Calculated properties

MoW3Se7Te (Cm), +3.38% [001]/[010] shear strain / PBE0 / calculated band gap 2.01 eV
MoWCr2N4 (P3m1) / WC (remark: doubtful) / calculated band gap 0.00 eV
CuSnO2, 2D slab, +1.5% in-plane uniaxial strain perpendicular to the shortest lattice vector / DFT-PBEsol / calculated band gap 0.00 eV
tetragonal SrSi2, biaxial ε_∥ = +1.5%, (110) plane / DFT-PBE / calculated band gap 0.00 eV [observed: unstrained SrSi2 (P4132): band gap = 0.04 eV (infrared optical conductivity)]